- cubic CdS in F4̄3m: PET-OMat-S (machine-learned potential) volume 26.1 A^3/atom; vs experimental value: volume = 24.81 Å³/atom (diffraction)
- HfTiO₄ in C2/m: HSE06 computed bandgap energy 4.31 eV; vs experimental value: HfTiO4 (orthorhombic, Pbcn): optical gap = 3.42 eV (film, annealed, indirect allowed transition, XPS Hf:Ti 0.38:0.62, optical absorption)
- otavite (CdCO₃) in R3̄c, +1.5% biaxial strain in the (10-10) plane, other dimensions held: r2SCAN (remark: doubtful) hole conductivity effective mass (directional harmonic mean) 1.715 mₑ
- HfZr3WC5 in R3m, -1.5% uniaxial strain along [11-20]: PET-OMAD-S (machine-learned potential) volume 11.9 A^3/atom
- ScInN₂ in R3̄m, -1% biaxial strain in the (0001) plane: MACE-MPA-0 (machine-learned potential) strain-induced change in total energy 3.211 meV per atom, average in-plane normal stress (+ tensile, − compressive) -4.312 GPa
- GeC in P6₃/mmc, at 2 GPa: PBE0 computed bandgap energy 1.35 eV
- YAl3O6 in R3, +2.4% uniaxial strain along [0001], other dimensions held: PET-OMAD-S (machine-learned potential) strain-induced change in total energy 5.372 meV per atom, uniaxial stress (tension positive) 7.323 GPa
- MgO in Fm3̄m: r2SCAN+rVV10 CBM effective mass 0.37 mₑ
- CoRh in P4/mmm, at 12 GPa: PBE volume 12.0 A^3/atom
- Ag₃Cu₃Sn₂ in Pm, +3% shear strain between [010] and [100]: PBEsol near-Fermi-level density of states (DOS, window half-width ≈ 0.2 eV) 0.288 states/eV per atom, strain-induced change in total energy 1.791 meV per atom, shear component of the stress tensor 1.185 GPa
- La2Co3AuSi4 in P-4m2: LDA (remark: doubtful) near-Fermi-level density of states (DOS, window half-width ≈ 0.2 eV) 0.802 states/eV per atom, max. atomic spin moment m_s 0.914 Bohr magnetons
- Cu₂Al₃ in Immm, +1.6% uniaxial strain along [100]: EAM (force field) strain-induced change in total energy 2.222 meV per atom, uniaxial stress (tension positive) 3.356 GPa